DFT results

Crystal, Symmetry, System, measured, Method, Result
α-nickel sulphide, "P63/mmc, #194", -, "volume = 13.71 Å³/atom (300 K, diffraction)", SevenNet-0 (machine-learned potential), cell volume per atom 13.3 Å³ per atom
CoNi3Ge2Si2, "Pm, #6", "Ga_{Ge} center (6-fold site), 12.5% Ga", -, PBEsol, average DOS within approximately ±0.4 eV of the Fermi level 0.309 states/eV per atom